Calculations on Se substituting for P in Al3N2P (I-4m2) (1 in 9) with DFT (r2SCAN) yield a cell parameter a of 3.366 Å, a unit-cell edge length c of 14.02 Å, an average distance from the dopant site to its 4 nearest neighbors of 2.379 Å and a volume change per atom of 0.484 %.

With HSE12s, we obtain for the (110) Al₅CoCuPt surface (P4mm) (t_film = 8.0 Å) (remark: doubtful: it includes the strain energy of another functional's geometry) an E_surf of 1.25 J/m².

With SevenNet-l3i5 (machine-learned potential), we obtain for the (100) FeHfP surface (Pnma) (t_film = 6.2 Å) an E_surf of 1.84 J/m².

Calculations on Pd-site Ni (NiPd) (next to 12 Cu) in Cu₇Pd₃ (P1̄) (on 1 of 9 sublattice sites) with PET-OMat-S (machine-learned potential) yield a ΔE_sub of 0.57 eV.

With hybrid DFT (HSE06), we obtain for the (100) surface of ZrRuAl (Cmcm) (4.1 Å film) (remark: doubtful: it includes the strain energy of another functional's geometry) an E_surf of 2.12 J/m².

With DFT (LDA), we obtain for Zn substituting for Ge in Cu2Sb-type MnAlGe (P4/nmm) (1 in 8) a near-Fermi-level density of states (DOS, window half-width ≈ 0.4 eV) of 0.413 states/eV per atom, a spin polarization ratio near the Fermi energy of 2.26 %, a total spin magnetic moment of the cell of 17 μ_B and a maximum local spin moment of 2.362 μ_B.

With hybrid DFT (HSE06), we obtain for a neutral In-on-Pd antisite (next to 6 In and 3 U) in UPdIn (P31m) (27-atom cell) a near-Fermi-level density of states (DOS, window half-width ≈ 0.4 eV) of 0.408 states/eV per atom, a spin polarization ratio near the Fermi energy of 10.84 %, a total spin magnetic moment of the cell of 22.48 μ_B and a maximum local spin moment of 2.204 μ_B.

Calculations on Ca-site K (KCa) in Ba₂CaO₆Ta (C2/m) (on 1 of 4 sublattice sites) with DFT (r2SCAN) yield a near-Fermi-level density of states (DOS, window half-width ≈ 0.4 eV) of 0.951 states/eV per atom.

Calculations on a thin (010)-oriented layer of GaNi₂P (film thickness ~8 Å, plane indexed on the ordered lattice, As replacing the outermost P atoms) with HISS+SOC yield a workfunction of 4.98 eV.

With HISS, we obtain for a neutral Fe-on-Ni antisite (site 1 of 2) in FePdNi6 (P-6m2) (24-atom cell) (remark: doubtful: the cells may be in different spin or electronic states, so their differences needn't come from the stated change) a near-Fermi-level density of states (DOS, window half-width ≈ 0.4 eV) of 0.225 states/eV per atom, a spin polarization ratio near the Fermi energy of -21.30 % and a total spin magnetic moment of the cell of 28.73 μ_B.

Calculations on full-Heusler AlCo₂Fe with PBEsol+DMFT yield a largest long-lived d-shell local moment in the paramagnetic state of 2.563 μ_B and a largest instantaneous d-electron local moment of 2.775 μ_B.

With DFT-PBEsol, we obtain for Cu₅NiPt₄ (C2/m) a magnetic moment per atom of 0.06 μB per atom.

With LAK, we obtain for N substituting for O (site 4 of 4) in BaPbHf2O6 (Pmm2) (16.7% N) a total spin magnetic moment of the cell of 1 μ_B and a maximum local spin moment of 0.590 μ_B.

Calculations on neutral interstitial Cl (Clᵢ) in rock-salt ClNa (supercell of 32 atoms) with HSE06@PBE yield a computed largest energy gap near the Fermi level of 3.293 eV, a computed E_LUMO − E_HOMO of 2.108 eV, a total spin magnetic moment of the cell of 1 μ_B and a maximum local spin moment of 0.217 μ_B. As measured, undoped ClNa (Fm-3m) has a band gap of 9.0 eV.

Calculations on La3NiInSbS6 (P1) (middle pair) with SOGGA (remark: not the ground state; doubtful: it includes the strain energy of another functional's geometry) yield a pair association energy (negative favors association) of -2.571 eV.

With HISS+SOC, we obtain for a thin (100)-oriented layer of CuLaNiSi₂ (film thickness ~8 Å, plane indexed on the ordered lattice, Ag replacing the outermost Cu atoms) a near-Fermi-level density of states (DOS, window half-width ≈ 0.2 eV) of 0.380 states/eV per atom.

With DFT (r2SCAN), we obtain for a neutral vacancy on the Al sublattice (VAl) (site 3 of 4) in Al₈Hf₃Sc (P3m1) (36-atom supercell, referenced to the pure elements) an E_f of 2.08 eV.

Calculations on Hf2TiRu (P4/mmm) with BEEF-vdW yield a near-Fermi-level density of states (DOS, window half-width ≈ 0.4 eV) of 1.173 states/eV per atom.

With DFT (r2SCAN), we obtain for Te-site Br (BrTe) (site 2 of 2) in AsLa₄Te₃ (Cmmm) (on 1 of 12 sublattice sites) a ΔE_sub of 0.46 eV.

With DFT (r2SCAN), we obtain for Al₂In₃Te₆Y (C2/m) an average nearest-neighbor distance around Al (CN = 6) of 2.865 Å.

Calculations on the (101̄0) CsKNaP surface (P3̄m1) (t_film = 4.5 Å) with DFT (r2SCAN) yield a conduction band minimum below the vacuum level of 1.43 eV.

Calculations on Ca substituting for Pt in Ti3Pt (Pm-3n) (1 in 8) with DFT-PBEsol yield a ΔE_sub of 5.65 eV.

With TASK, we obtain for Zn-site Nb (NbZn) in zinc-blende SZn (F4̄3m) (on 1 of 16 sublattice sites) a total spin magnetic moment of the cell of 1 μ_B and a maximum local spin moment of 0.700 μ_B.

Calculations on the (001) AuBa₂Se surface (Pmmn) (t_film = 9.4 Å) with DFT (r2SCAN) yield an E_surf of 0.58 J/m².